crystal & space group & method & remark & result & observed \\
\hline
hcp Gd & P6$_{3}$/mmc & rVV10 & in its own antiferromagnetic order & total magnetic moment per atom 0.0 μB per atom & saturation moment per atom 7.6 μB \\
Ba$_{2}$GaSe$_{4}$ & P2$_{1}$/c & LAK & - & computed bandgap 1.6 eV & band gap 1.63 eV (UV/vis/NIR diffuse reflectance) \\
zinc blende AlAs & F$\bar{4}$3m & r2SCAN & - & orientation-averaged shear modulus G 45.0 GPa; polycrystalline Young's modulus E 113 GPa; Poisson's ratio of a randomly oriented polycrystal 0.252; second-order elastic constant C$_{11}$ 117 GPa; second-order elastic constant C$_{12}$ 55.4 GPa; second-order elastic constant C$_{13}$ 55.4 GPa & shear modulus 44 GPa, Young's modulus 116 GPa, Poisson's ratio 0.3 (zincblende), C11 119.3 GPa (zinc blende, 300 K), C12 57 GPa (zincblende, 298 K) \\
Fe$_{2}$(SeO$_{3}$)$_{3}$ & P6$_{3}$/m & HSE06 & - & computed bandgap 3.6 eV & - \\